DFT results

With HSE06, we obtain for Fe3Al [Fm-3m] a lattice constant a of 5.903 Å. Measurements on it find a = 5.789 Å (DO3, 298 K).
With rVV10, we obtain for Sc2Co [I4/mcm] a lattice constant a of 6.298 Å and a lattice constant c of 5.633 Å. In the lab, it shows a = 6.374, c = 5.616 Å (CuAl2 type).
Calculations on BaB6 [Pm-3m] with revPBE yield a lattice constant a of 4.292 Å. When it is measured, a = 4.271 Å (CaB6 type, 300 K, X-ray diffraction).
Calculations on Cs2AgF4 [Cmce] with PBEsol yield a lattice constant a of 14.210 Å, a lattice constant b of 6.391 Å and a lattice constant c of 6.389 Å.
With PBE, we obtain for NdN [Fm-3m] a lattice constant a of 5.164 Å. As measured, NdN (Fm-3m) has a = 5.15 Å (NaCl type).
With vdW-DF3-opt2, we obtain for YbAs [Fm-3m] a lattice constant a of 5.749 Å. Measurements on it find a = 5.698 Å (NaCl type).
Calculations on hauerite (MnS2) [Pa-3] with AM05 yield a lattice constant a of 5.427 Å. When it is measured, a = 6.1 Å (cubic).
Calculations on delafossite AgInO2 with BLYP yield a lattice constant a of 3.388 Å and a lattice constant c of 19.278 Å. In the lab, it shows a = 3.276, c = 18.875 Å (3-layer polytype, powder X-ray diffraction).
With LAK, we obtain for K3B6O10Cl [R3m] a lattice constant a of 10.068 Å and a lattice constant c of 8.826 Å. As measured, K3B6O10Cl (R3m) has a = 10.075, c = 8.864 Å (296 K, diffraction).
Calculations on Mg7Si4O14(OH)2 [C2] with optB88-vdW yield a lattice constant a of 10.255 Å, a lattice constant b of 11.673 Å, a lattice constant c of 5.701 Å and a cell angle β of 126.44 degrees.
With revPBE+D3, we obtain for beta-RuP4 a lattice constant a of 4.660 Å, a lattice constant b of 7.076 Å, a lattice constant c of 7.444 Å, a cell angle α of 111.16 degrees, a cell angle β of 90.35 degrees and a cell angle γ of 100.47 degrees. Measurements on it find a = 4.713 Å (diffraction, on the paper's own axes).
Calculations on MoOCl2 [C2/m] with PBE0 yield a lattice constant a of 14.901 Å, a lattice constant b of 3.754 Å, a lattice constant c of 6.605 Å and a cell angle β of 104.63 degrees. Measurements on it find a = 12.721, b = 3.755, c = 6.524 Å (monoclinic NbOCl2-type layered, on the paper's own axes).
With AM05, we obtain for DyCuGe [P6_3mc] a lattice constant a of 4.213 Å and a lattice constant c of 7.060 Å. Experimentally, DyCuGe (P63mc) has a = 4.231, c = 7.179 Å (polycrystal, 300 K, powder XRD).
Calculations on K2ZnSn2Se6 [P4/ncc] with rev-vdW-DF2 yield a lattice constant a of 8.165 Å and a lattice constant c of 19.688 Å. As measured, it has a = 8.151, c = 19.57 Å (293 K, diffraction).
With PBE+D3, we obtain for Pr3Ga3Ge2O10S3 [P-62c] a lattice constant a of 10.122 Å and a lattice constant c of 7.407 Å.
Calculations on Cs2CO3 [P2_1/c] with vdW-DF3-opt2 yield a lattice constant a of 6.091 Å, a lattice constant b of 10.152 Å, a lattice constant c of 8.009 Å and a cell angle β of 97.81 degrees.
Calculations on orthorhombic Ba2SiO4 [Pnma] with r2SCAN+D3 yield a lattice constant a of 7.499 Å, a lattice constant b of 5.774 Å and a lattice constant c of 10.201 Å. As measured, it has a = 7.507, b = 5.811, c = 10.22 Å (powder XRD, on the paper's own axes).
With vdW-DF3-opt2, we obtain for cadmoindite (CdIn2S4) a lattice constant a of 10.922 Å. When CdIn2S4 (Fd-3m) is measured, a = 10.797 Å.
Calculations on diamond cubic Si [Fd-3m] with PBE0 yield a lattice constant a of 5.439 Å. Measurements on it find a = 5.431 Å (crystalline).
Calculations on RbSn2Br5 [I4/mcm] with vdW-DF2 yield a lattice constant a of 8.799 Å and a lattice constant c of 14.920 Å. When it is measured, a = 8.433, c = 14.735 Å (tetragonal, (NH4)Pb2Br5 type, 295 K, neutron powder diffraction).
Calculations on Na2MoO4 [Fd-3m] with PBEsol yield a lattice constant a of 9.087 Å. As measured, it has a = 9.108 Å (spinel, 298 K).
With PBE, we obtain for chalcopyrite AgGaSe2 a lattice constant a of 6.053 Å and a lattice constant c of 11.252 Å. In experiments on AgGaSe2 (I-42d), a = 5.985, c = 10.9 Å (chalcopyrite, 298 K).
Calculations on permingeatite (Cu3SbSe4) with r²SCAN yield a lattice constant a of 5.667 Å and a lattice constant c of 11.295 Å. Experiment gives Cu3SbSe4 (I-42m) a = 5.654, c = 11.256 Å (298 K).
With BEEF-vdW, we obtain for AlB2-type NbB2 [P6/mmm] a lattice constant a of 3.109 Å and a lattice constant c of 3.329 Å. As measured, it has a = 3.09, c = 3.31 Å (C32).